Measurements on LaCuO2 (R-3m) find a volume of 18.10 Å³/atom (diffraction).
Q: What does DFT (PBE) give for delafossite LaCuO₂?
A: The average volume per atom is 18.6 Å^3/atom.